ZrTaOs [No. 129] by r2SCAN => volume 17.9 Å³ per atom
indium niobate [No. 12] by r2SCAN => volume 14.3 Å³ per atom; vs experiment: InNbO4 (P2/c): volume 11.96 Å³/atom (diffraction)
La₂SnO [No. 129] by HSE06 => volume 26.4 Å³ per atom
AuSb [No. 194] by r2SCAN+rVV10 => volume 23.4 Å³ per atom
K2MgSnTe4 [I-42m] by HSE06 => volume 35.0 Å³ per atom
Ga2SnO4 [Ama2] by HSE06 => volume 15.1 Å³ per atom
AgHg₂AlTe₄ [No. 82] by r2SCAN+rVV10 => volume 32.4 Å³ per atom
aluminum oxyfluoride [No. 62] by r2SCAN+rVV10 => volume 10.2 Å³ per atom
La₃IrSn [No. 62] by r2SCAN => volume 31.0 Å³ per atom
Ca₂PtAg [No. 11] by r2SCAN => volume 24.3 Å³ per atom
Heusler Co2FeGe [Fm-3m] by r2SCAN => volume 11.6 Å³ per atom
half-Heusler TiPdSn [No. 216] by HSE06 => volume 19.4 Å³ per atom